Simulation summary

At the vdW-DF-cx level, Ge2Sb2Te5 (Cm) shows a calculated band gap of 0.00 eV. Measurements on Ge2Sb2Te5 (amorphous) find an optical gap of 0.7 eV (approximate).
According to HSE06 hybrid DFT, trigonal TiSn3S3Se5 (P3m1, No. 156) has a calculated band gap of 0.93 eV.
At the r2SCAN meta-GGA level, monoclinic Hf2ZrGeO8 (P2/m, No. 10) shows a hole mass (harmonic mean over directions) of 1.897 m_e.
At the DFT (PBE) level, monoclinic Y2Al2GeSi (C2/m, No. 12) (ε_biax = -1.5% in the (100) plane) shows a density of states within about 0.4 eV of the Fermi level of 0.317 states/eV per atom, an energy relative to the unstrained cell of 6.035 meV/atom and a mean in-plane stress, positive in tension of -3.255 GPa.
According to DFT (PBEsol), CsCl-type LiHg (under uniaxial strain of -1.5% in the [110] direction) (remark: without LO-TO splitting) has a top optical phonon of 285 cm⁻¹.
According to DFT-LDA, monoclinic YScSi2O7 (C2, No. 5) (+1.8% shear deformation between [010] and [100]) has an energy relative to the unstrained cell of 0.723 meV/atom and a shear stress of 1.096 GPa.
At the SevenNet-l3i5+D3(BJ) (machine-learned potential) level, ZrSiO4 (F-43m) shows an energy of formation of -2.92 eV per atom. Measurements on ZrSiO4 (I41/amd) find a formation enthalpy of -2024 kJ/mol (298 K, NIST-JANAF thermochemical tables).
At the PBE+D3(BJ) level, WMo2ReS8 (P3m1) shows a density of states within about 0.4 eV of the Fermi level of 0.256 states/eV per atom.
At the HSEsol level, PAs (R3m) shows a calculated band gap of 0.00 eV. Experimentally, P0.5As0.5 (alloy, Cmce) has a band gap of 0.26 eV (absorption edge from polarised infrared reflection).
At the PBE+D3(BJ) level, hexagonal W3ReS8 (P-6m2, No. 187) (remark: doubtful) shows a largest spin moment on one atom of 0.322 μB.
According to HSEsol, InGaAl2N4 (Pm) has a calculated band gap of 2.87 eV.
At the RPBE level, Mg3ZnO4 (Pm-3m) (+2.4% shear strain between [001] and [110]) shows an energy relative to the unstrained cell of 2.128 meV/atom and a shear stress of 2.893 GPa.